Task: estimate the DFT-PBEsol result for SiIn (I-4m2) (at 1 GPa).
Answer: cell volume per atom 20 Å3/atom

Q: What does PBE+D3(BJ) give for InScSiS (P3m1)?
A: The cell volume per atom is 24 Å3/atom.

Task: estimate the SevenNet-0 (machine-learned potential) result for Bi2Ag4Na (R-3m).
Answer: cell volume per atom 24 Å3/atom

Q: What does DFT (LDA) give for AgInO (Cmme)?
A: The cell volume per atom is 17 Å3/atom.

Task: estimate the r²SCAN+D3(BJ) result for Sn3Cu2Au (Cm) (-0.75% biaxial strain in the (001) plane).
Answer: cell volume per atom 20 Å3/atom

Q: What does PET-OMAD-S (machine-learned potential) give for Pd2SeTe (P-6m2) (+2% biaxial strain in the (11-20) plane)?
A: The cell volume per atom is 20 Å3/atom.

Q: What does DFT-PBEsol give for SiGe7 (P-43m) (+1.6% biaxial strain in the (111) plane)?
A: The cell volume per atom is 23 Å3/atom.

Q: What does DFT-PBEsol give for GeSi3O8 (C2)?
A: The cell volume per atom is 15 Å3/atom.

Task: estimate the DFT-PBEsol result for MoWO6 (Cmcm) (-4.5% biaxial strain in the (001) plane).
Answer: cell volume per atom 13 Å3/atom

Q: What does DFT-PBEsol give for SnZrPb2O6 (Cm)?
A: The cell volume per atom is 14 Å3/atom.

Q: What does PBE+D3(BJ) give for MoWSe2Te2 (P-6m2)?
A: The cell volume per atom is 22 Å3/atom.

Q: What does CHGNet 0.3.0 (machine-learned potential) give for ilmenite-type sodium niobate (R-3)?
A: The cell volume per atom is 14 Å3/atom.
Measurements on it find a volume of 12.83 Å³/atom (diffraction).